{"compound": "Ga2AlAs3", "space_group": "Cm", "system": "Cm ordered phase, 50% dissimilar pairs", "method": "GFN1-xTB (tight binding)", "relative energy vs. the Cm ordering with 44% heteroatomic pairs [meV atom⁻¹]": -2.004}
{"compound": "BN", "space_group": "P-6m2", "experimental value": "BN (hexagonal (layered), P63/mmc): smallest direct gap 6.42 eV (film, 300 K, photocurrent excitation spectroscopy)", "method": "GW (G₀W₀@PBE)", "calculated minimum direct energy gap [eV]": 6.109}
{"compound": "PtS", "space_group": "P42/mmc", "system": "-1% biaxial strain in the (001) plane", "experimental value": "unstrained PtS (P42/mmc): optical gap 0.8 eV (300 K, direct)", "method": "HSE06@PBE", "calculated band gap [eV]": 1.51}
{"compound": "WNbS4", "space_group": "P-6m2", "system": "lattice parameters set to WVS4 values", "method": "DFT (LDA)", "DOS near EF (about ±0.2 eV) [states/eV per atom]": 0.404}